compound	space group	functional	volume [Å³ per atom]	measured
wolframite-type gallium orthoniobate	-	r²SCAN	11	GaNbO4 (C2): volume 12.59 Å³/atom (diffraction)
Ba2La2CoTe2O12	R-3	GGA-PBEsol	13	-
Ru5Rh	R32	GGA-PBEsol	13	-
Ag1 Al3 Cu3	R3m	r²SCAN	14	-
InGaLu2O6	C2/m	GGA-PBEsol	11	-
Zr6Se3S	Amm2	r²SCAN	22	-
LaCsSTe	R3m	GGA-PBEsol	36	-
KRhSe2	P-3m1	HSE	23	-
Hf2ZnSi	P21/m	GGA-PBEsol	17	-
Br1 H2 Lu1	R-3m	r2SCAN+D4+SOC	15	-
Al2 Ir3 Nb1	P4/mmm	MACE-MPA-0 (machine-learned potential)	14	-
Li1 Na1 Ni1 O2	P3m1	r²SCAN	10	-